Simulation summary

1. Zr2Fe (I4/mcm), (101) surface, 6.3 Å film: LDA work function 4.05 eV
2. Zr<sub>3</sub>Cu<sub>4</sub>Si<sub>2</sub> (zirconium copper silicide) (P-62m): SevenNet-l3i5 (machine-learned potential) volume 15.6 Å³/atom; vs observed: volume = 15.55 Å³/atom (diffraction)
3. AlIn2GaAs4 (P-42m): PET-OMat-S (machine-learned potential) energy of mixing from Al3GaAs4 and In3GaAs4 in the P-43m structure 9.272 meV/atom
4. intermetallic Fe<sub>3</sub>Pt, (111)-oriented slab, approximately 11 Å thick, with Ru on the outermost Fe sites: LDA net magnetic moment 0.89 μB/atom
5. Sn<sub>4</sub>As<sub>3</sub> (tin arsenide) (R-3m), (10-11)-oriented surface, 10.7 Å thick film: PBE surface energy 0.44 J/m2
6. B31 nickel monosilicide, (001)-oriented surface, 11.2 Å thick film: revPBE (remark: doubtful: it includes the strain energy of another functional's geometry) surface energy 1.90 J/m2
7. Ga<sub>6</sub>P<sub>3</sub>Sb<sub>2</sub>As (Pm): MACE-MPA-0 (machine-learned potential) volume 24.0 Å³/atom
8. intermetallic NiCu (P-6m2): PET-OMat-S (machine-learned potential) volume 11.2 Å³/atom
9. intermetallic Rh<sub>3</sub>Cu<sub>2</sub>Pd (P-62m): PET-OMat-S (machine-learned potential) shear modulus (Hill average) 63.87 GPa, Young's modulus (Hill average) 172.1 GPa, highest zone-centre vibration of the computed cell 227.6 cm⁻¹, energy of mixing from RhCu and RhPd in the P-6m2 structure -12.17 meV/atom
10. rock salt cesium chloride, (001)-oriented surface, 13.8 Å thick film: HSE06@PBE electron affinity 0.85 eV
11. ordered Al<sub>0.8</sub>Ga<sub>0.2</sub>P<sub>0.8</sub>Sb<sub>0.2</sub> (Cm): PBE hole mass (harmonic mean over directions) 0.350 m_e, energy of mixing from Ga5P4Sb and Al5P4Sb in the Imm2 structure 9.617 meV/atom
12. FePtNi2 (Pmmm), (110) surface, 8.4 Å film: PBEsol surface energy 2.06 J/m2
13. ordered Hf<sub>0.5</sub>Ti<sub>0.5</sub>CoSb (R3m): PBEsol bulk modulus 156 GPa
14. Cd<sub>2</sub>PI (R3m): r2SCAN calculated smallest direct gap 0.462 eV
15. NiCuSe<sub>2</sub>S<sub>2</sub> (P2/m), (110)-oriented surface, 11.6 Å thick film: MACE-MPA-0 (machine-learned potential) surface energy 0.20 J/m2
16. θ-CuGa<sub>2</sub>, V<sub>Cu</sub>[0], 24-atom supercell: r2SCAN density of states within about 0.4 eV of the Fermi level 0.278 states/eV per atom
17. high cristobalite (silica): rigid-ion Morse (force field) volume 17.0 Å³/atom; vs observed: volume = 15.04 Å³/atom (diffraction)
18. ordered InSe<sub>0.5</sub>S<sub>0.5</sub> (R3m), 2D form, 3L: PBE (remark: doubtful) electron affinity 5.08 eV
19. intermetallic Ni<sub>3</sub>In (Pm-3m), (111)-oriented surface, 8.6 Å thick film: PBE density of states within about 0.2 eV of the Fermi level 1.117 states/eV per atom, spin polarisation near the Fermi level -53.59 %, largest spin moment on one atom 0.303 μB
20. SnGe2O6 (C2/c): PBEsol hole mass (harmonic mean over directions) 2.759 m_e
21. KNi<sub>2</sub>S<sub>2</sub> (potassium nickel sulfide) (I4/mmm): PBE density of states within about 0.2 eV of the Fermi level 1.178 states/eV per atom, spin polarisation near the Fermi level -12.42 %, largest spin moment on one atom 0.314 μB
22. chalcopyrite copper indium diselenide (I-42d): PET-OMAD-S (machine-learned potential) volume 24.1 Å³/atom; vs observed: volume = 24.30 Å³/atom (293 K, diffraction)
23. niobium diselenide (P6<sub>3</sub>/mmc), 2D form, 4L: LDA density of states within about 0.2 eV of the Fermi level 0.683 states/eV per atom
24. ThGeTe (I4/mmm), P<sub>Te</sub>, substitution level 1/10: r2SCAN density of states within about 0.4 eV of the Fermi level 0.250 states/eV per atom
25. magnesium metasilicate, (001)-oriented slab, approximately 7 Å thick, with Se on the outermost O sites: HSE06@PBE electron affinity 3.51 eV
26. fcc titanium, (110)-oriented surface, 17.2 Å thick film: r2SCAN surface energy 2.02 J/m2; vs observed: Ti (phase not stated): mean surface energy = 1.7 J/m² (high temperature, printed temperature unit doubtful)
27. B20 manganese monosilicide, (001)-oriented surface, 4.5 Å thick film: PBEsol work function 4.46 eV
28. CuSnS<sub>2</sub> (copper tin sulfide) (P4mm), 2D form, 1L: rev-vdW-DF2 calculated band gap 0.00 eV
29. intermetallic NbWMo<sub>2</sub> (Cmm2), V<sub>Mo</sub>[0] (14-fold site), 36-atom supercell: PBE mean outward shift of the defect site's first shell of neighbours -0.012 Å, largest shift of a host atom 0.042 Å
30. CsPbBr3 (I4/mcm): PBE calculated widest gap near the Fermi level 1.554 eV, calculated gap between filled and empty levels 1.554 eV
31. CuAl2-type Ta<sub>2</sub>Ni, Zn<sub>Ni</sub>, substitution level 1/8: PBEsol density of states within about 0.4 eV of the Fermi level 0.907 states/eV per atom
32. InGaO<sub>3</sub> (indium gallium oxide) (R3c): PBEsol energy of mixing from In2O3 and Ga2O3 in the R-3c structure 21.15 meV/atom